First-principles data

Compound & Symmetry & Case & Functional & Remark & Volume [Å³/atom] & measured \\
\hline
orthorhombic Co$_3$Pd$_4$Ni & Pmm2 & -1% [010] uniaxial strain & PBEsol & - & 12.6 & - \\
triclinic C$_{20}$H$_{20}$S$_2$ & P$\bar{1}$ & P = 1 GPa & r²SCAN+D3(BJ) & - & 8.6 & C20H20S2 (P-1) at ambient pressure: volume = 10.03 Å³/atom (300 K, diffraction) \\
tetragonal LaMnAl$_6$ & P4/mmm & collinear AFM, moments changing sign from one (100) plane to the next & PBEsol & - & 19.0 & - \\
orthorhombic Sr$_2$LiAgP$_2$ & Pmm2 & - & HISS+SOC & - & 23.0 & - \\
monoclinic C$_6$HCl$_2$N$_3$O$_6$ & C2 & P = 1.5 GPa & r²SCAN+D3(BJ) & - & 12.3 & - \\
Mg2GeO4 & Fd-3m & at 10 GPa & HSE06 & - & 9.5 & Mg2GeO4 (Fd-3m) at ambient pressure: volume = 10.01 Å³/atom (diffraction) \\
hexagonal Ni$_2$AgCu$_2$In & P$\bar{6}$m2 & - & PBEsol & - & 13.5 & - \\
orthorhombic Mn$_2$Fe$_3$Pt$_2$Pd & Pmm2 & - & HISS & not the ground state & 15.0 & - \\
PbCd3S4 & Pm & - & r²SCAN & - & 27.2 & - \\
trigonal SiBi$_4$Te$_7$ & P$\bar{3}$m1 & - & BEEF-vdW & - & 35.3 & - \\
rock salt zinc monosulfide & Fm$\bar{3}$m & - & PET-OMat-S (machine-learned potential) & - & 16.7 & ZnS (4-layer polytype, P63mc): volume = 19.81 Å³/atom (diffraction) \\
tetragonal Ti$_3$WCu$_2$ & P4/mmm & - & r²SCAN & - & 15.0 & - \\
In2S2Se & R-3m & - & HSE06+D3 & - & 23.6 & - \\
cubic CoNi$_5$S$_8$ & F$\bar{4}$3m & +1.6% [110] uniaxial strain & PBEsol & - & 14.3 & - \\
cubic Sc$_3$InN$_4$ & Pm$\bar{3}$m & +2% biaxial strain parallel to (001) & PBEsol & - & 11.9 & - \\
orthorhombic PbSnS$_2$ & Amm2 & - & rev-vdW-DF2 & - & 25.0 & - \\
CoCuAuNi2 & P4mm & -0.8% biaxial strain in the (001) plane & PBEsol & - & 11.9 & - \\
monoclinic dibarium silicate (Ba$_2$SiO$_4$) & P2$_1$/m & -2.4% biaxial strain parallel to (100) & HSE06 & - & 17.6 & unstrained Ba2SiO4 (Pnma): volume = 15.84 Å³/atom (diffraction) \\
orthorhombic MoV$_2$C & Cmcm & - & rev-vdW-DF2 & - & 11.2 & - \\
tetragonal Y$_2$Pt$_4$ZnGa$_3$ & P$\bar{4}$m2 & -1.2% [110] uniaxial strain & PBEsol & - & 17.8 & - \\
tetragonal KLiCrO$_4$ & I$\bar{4}$ & +1% biaxial strain parallel to (001) & HSE06 & - & 17.8 & unstrained KLiCrO4 (Pna21): volume = 15.01 Å³/atom (diffraction) \\
Bi5SbS4Te5 & P3m1 & -1% biaxial strain in the (0001) plane & HSE06+D3 & - & 30.2 & - \\
chalcopyrite ZnSiP2 & I-42d & -2.4% biaxial strain in the (110) plane & HSE06 & - & 18.5 & - \\
rhombohedral CsCoS$_2$ & R3m & - & PBEsol & - & 19.8 & - \\